| Crystal | Symmetry | System | Theory | Result | experiment |
|---|---|---|---|---|---|
| olivine-type lithium magnesium orthophosphate | - | crystal structure from r2SCAN with D4 dispersion | r²SCAN | optical dielectric constant 2.59 | - |
| HT-lithium cobalt dioxide | - | - | HSE | highest zone-center phonon frequency with LO-TO splitting 738 cm^-1 | - |
| antimonselite (diantimony triselenide) | - | lattice parameters and atomic positions from r2SCAN+rVV10 | r2SCAN with spin-orbit coupling, by independent particles and with the shift to HSE06's gap, where absorption reaches 1 per μm | theoretical optical energy gap 1.38 eV | band gap 1.2 eV (orthorhombic, 0 K, approximate) |
| NaCl-type strontium monoxide | - | - | r2SCAN+D3 | formation energy per atom -3.0 eV/atom | formation enthalpy -592 kJ/mol (298 K, Kubaschewski thermochemical tables) |
| spinel CdCr2S4 | Fd-3m | - | PBE0 | net magnetization 0.9 μB/atom | saturation moment per atom 0.793 μB (spinel, single crystal, 4.2 K, vapor transport grown) |
| kotoite (trimagnesium diborate) | - | - | r2SCAN+D3 | theoretical band gap 6.3 eV | - |
| CuFeSe2 | P-42m | - | HSEsol | Fe spin moment 3.57 μ_B | - |
| half-Heusler TiCoSn | - | - | revPBE | Ti spin moment 0.29 μ_B; Co spin moment 0.35 μ_B | - |
| Th7Rh3 | P63mc | - | GGA-PBEsol | net magnetization 0.0 μB/atom | - |
| monoclinic gallium sesquiselenide | - | structure from r2SCAN relaxation | DD-RSH-CAM with spin-orbit coupling | theoretical band gap 2.5 eV | band gap 2.04 eV (β, 77 K, indirect, electroabsorption) |
| fluorite CdF2 | Fm-3m | - | MS2 | elastic stiffness c33 184 GPa; elastic stiffness c44 22.1 GPa; elastic stiffness c66 22.1 GPa | C44 22 GPa (fluorite, single crystal, 295 K) |
| cadmium monoantimonide (CdSb) | Pbca | - | r²SCAN | formation energy per atom -0.1 eV/atom | formation enthalpy -14.4 kJ/mol (298 K) |